Formula & Space group & System & Method & Result & observed \\
\hline
strontium vanadium oxide SrV$_{10}$O$_{15}$ & Cmce & - & r2SCAN+U & volume per atom 11 Å³/atom & volume = 10.29 Å³/atom (diffraction) \\
platinum silicide Pt$_{3}$Si & I$\bar{4}$ & - & r²SCAN & volume per atom 15 Å³/atom & - \\
intermetallic Ir$_{32}$ZnAl$_{31}$ & R3m & - & r²SCAN & volume per atom 13 Å³/atom & - \\
intermetallic MnFe$_{3}$NiAl$_{3}$ & R$\bar{3}$m & - & r²SCAN & total magnetic moment per atom 0.7 Bohr magnetons per atom & - \\
rubidium aluminum hafnium nitride RbAl$_{2}$Hf$_{2}$N$_{5}$ & P$\bar{3}$m1 & - & r2SCAN+rVV10 & B$_{0}$ 161 GPa & - \\
AgCuI2 & I-42d & - & HSE06+D3 & calculated smallest direct gap 2.46 eV; calculated band gap including spin-orbit coupling 2.22 eV; crystallographic density D$_{x}$ 5.91 g/cm^3; formation energy ΔE$_{cp}$ relative to the most competing phases 11 meV atom⁻¹ & - \\
Cr3Sb5O16 & Cc & - & r2SCAN+U & ΔE$_{f}$ -1.9 eV per atom & - \\
AgCu5Pt6O12 & P2/m & - & r²SCAN & crystallographic density D$_{x}$ 10.22 g/cm^3; formation energy ΔE$_{cp}$ relative to the most competing phases 24 meV atom⁻¹; cohesion energy 4.39 eV per atom; electronic DOS g(E$_{F}$) 0.04 per eV per atom & - \\
silver gold aluminum oxide AgAu$_{2}$Al$_{3}$O$_{6}$ & C2/m & - & G0W0@r2SCAN (with r2SCAN's spin-orbit coupling added) & calculated minimum direct band gap (G0W0+SOC) 2.38 eV; calculated difference between the direct and fundamental band gaps (G0W0+SOC) 0.10 eV & - \\
Ho2Si2O7 & P21/c & F on O's site & the study of a defect (r2SCAN, against HSE06's band edges) & defect formation enthalpy at mid-gap E$_{F}$ under the growth conditions most favourable to the defect 1.46 eV & - \\
thallium indium aluminum sulfide Tl$_{4}$In$_{3}$AlS$_{8}$ & Cc & - & r2SCAN+rVV10 & total magnetic moment per atom 0.0 Bohr magnetons per atom & - \\
silver bismuth selenide Ag$_{3}$BiSe$_{4}$ & C2/m & - & r2SCAN+rVV10 & ΔE$_{f}$ -0.2 eV per atom & - \\